DFT results

Compound & Symmetry & Case & Theory & Remark & Highest Γ-point phonon frequency [cm⁻¹] & lab value \\
\hline
InAl2 & P-3m1 & -3% biaxial strain in the (0001) plane & r²SCAN & without LO-TO splitting & 265 & - \\
Mn3Co4Pt3 & P3m1 & - & MACE-MPA-0 (machine-learned potential) & without LO-TO splitting & 267 & - \\
Mn4Pd8MgGaBi2 & C2/m & - & r²SCAN & without LO-TO splitting & 283 & - \\
La3ScBiSb3 & Amm2 & - & PET-OMat-S (machine-learned potential) & without LO-TO splitting & 172 & - \\
elemental ruthenium & - & -1.6% (0001) biaxial strain & CHGNet 0.3.0 (machine-learned potential) & without LO-TO splitting & 89 & - \\
bismuth antimonate & I41/amd & - & PET-MAD-S 1.6 (machine-learned potential) & without LO-TO splitting & 779 & BiSbO4 (C2/c): highest zone-centre phonon 783 cm⁻¹ (powder, Raman) \\
Zr2AlO & P63/mmc & - & HISS & without LO-TO splitting & 481 & - \\
FeBSi & C2/m & - & MACE-MPA-0 (machine-learned potential) & without LO-TO splitting & 530 & - \\
Si3CSe8 & C2 & - & vdW-DF2 & without LO-TO splitting & 560 & - \\
RbAgC2N2 & R-3m & - & PET-MAD-S 1.6 (machine-learned potential) & without LO-TO splitting & 2147 & - \\
Pd2Cu3Au3 & P2/m & - & MACE-MPA-0 (machine-learned potential) & without LO-TO splitting & 213 & - \\
C6H6Al2F2O4 & P-1 & - & rVV10 & without LO-TO splitting & 3464 & - \\
Tl2O & - & sheet & r²SCAN & without LO-TO splitting & 412 & - \\
InB4N5 & Imm2 & - & PET-MAD-S 1.6 (machine-learned potential) & without LO-TO splitting & 1146 & - \\
iridium diboride & Pmmn & - & GGA-PBEsol & without LO-TO splitting & 745 & - \\
K4BeAsP & R3m & - & PET-OMat-S (machine-learned potential) & without LO-TO splitting & 814 & - \\
Ga2SeS & R3m & - & rev-vdW-DF2 & without LO-TO splitting & 326 & GaSe0.5S0.5 (alloy, layered hexagonal, P63/mmc): highest zone-centre phonon 340 cm⁻¹ (Raman spectroscopy) \\
KLaAs & Imm2 & - & PET-OMat-S (machine-learned potential) & without LO-TO splitting & 174 & - \\
Cu2ZnZrS4 & Pmn21 & - & PET-OMat-S+D3(BJ) (machine-learned potential) & without LO-TO splitting & 388 & - \\
C4H8N10O8 & P-1 & - & HSE06+D3(BJ) & without LO-TO splitting & 3465 & - \\
CeZrSbO6 & P312 & - & SevenNet-l3i5 (machine-learned potential) & without LO-TO splitting & 580 & - \\
MoRu2Co & Cmcm & - & MACE-MPA-0 (machine-learned potential) & without LO-TO splitting & 209 & - \\
CrCo2 & Cmcm & - & MEAM (force field) & without LO-TO splitting & 241 & - \\
Ca2NbO4 & I4/mmm & - & MACE-MPA-0 (machine-learned potential) & without LO-TO splitting & 636 & - \\